First-principles data

Within PW91, an ultrathin sheet of HfSeS in Cm (2 layers) (remark: doubtful) is found to have an electron affinity of 5.12 eV.
Within PBE, a sheet of WMoO6 in Pm (2 layers) (remark: doubtful) is found to have an electron affinity of 8.20 eV.
Within PBE0@PBE, the ordered CdS0.5Te0.5(11-20) surface in R3m (8.9 Å film) is found to have an electron affinity of 3.67 eV.
Measurements on InSe (layered, R3m) find an electron affinity of 4.45 eV (few layers). Within optB86b-vdW, a sheet of epsilon-InSe in P-6m2 (2 layers) is found to have an electron affinity of 4.78 eV.
Within PBE, the In2GaAl2As5(010) surface in Cm (8.4 Å film) is found to have an electron affinity of 3.90 eV.
The (110) surface of GeSiO4 in C2221 (5.1 Å film) was studied in PBE, where its electron affinity equals 4.24 eV.
An ultrathin sheet of MoTe4Br was studied in revTPSS, where its electron affinity equals 4.00 eV.
An ultrathin sheet of BiSbSTe2 was studied in revPBE, where its electron affinity equals 3.45 eV.
the ordered Hf0.5Ti0.5O2(100) surface in P21 (9.9 Å film) was studied in HSE06, where its electron affinity equals 4.43 eV.
Within PBE0@PBE, the (0001) surface of beta-Ge3N4 in P63/m (7.8 Å film) is found to have an electron affinity of 4.56 eV.
An ultrathin sheet of In2S3 in R-3m (2 layers) was studied in PBE+D3(BJ), where its electron affinity equals 5.85 eV.
the Al2GaP2As(11-20) surface in P3m1 (3.9 Å film) was studied in SCAN, where its electron affinity equals 3.72 eV.
Neutral W on the Mo site in a sheet of WMo2S6 (36-atom cell) was studied in LDA, where its electron affinity equals 4.39 eV.
An ultrathin sheet of WMoSe3Te in C2/m (1 layer) was studied in HSE06@PBE (remark: doubtful), where its electron affinity equals 3.54 eV.
An ultrathin sheet of BiSbSeTe2 was studied in PBE+D3(BJ), where its electron affinity equals 3.73 eV.
Within HSE06, the ordered In0.5Ga0.5Sb(11-20) surface in P3m1 (6.7 Å film) is found to have an electron affinity of 4.25 eV.
The (001) surface of BiS2 in C2/m (4.4 Å film) was studied in PBE0@PBE, where its electron affinity equals 3.43 eV.
The (11-20) surface of ScAlN2 in P3m1 (10.0 Å film) was studied in TPSS, where its electron affinity equals 1.85 eV.
the KO3Br(11-20) surface in R3m (17.8 Å film) was studied in HSE06 (remark: doubtful: the run may have ended in a false, metastable or unconverged electronic or spin state), where its electron affinity equals 1.93 eV.
the wurtzite Si0.5Ge0.5(11-20) surface (5.9 Å film, hydrogen-capped) was studied in HSE06@PBE, where its electron affinity equals 2.66 eV.
The (100) surface of BVS4 in I-4 (5.0 Å film) was studied in PBE, where its electron affinity equals 5.37 eV.
Within PBE, a sheet of In8I5Cl3 (remark: doubtful) is found to have an electron affinity of 2.84 eV.
Within HSE06@PBE, the ordered Ge0.5Si0.5C(110) surface in I-42d (7.9 Å film, hydrogen-capped) is found to have an electron affinity of 2.23 eV.
An ultrathin sheet of CdI2 was studied in revTPSS, where its electron affinity equals 3.85 eV.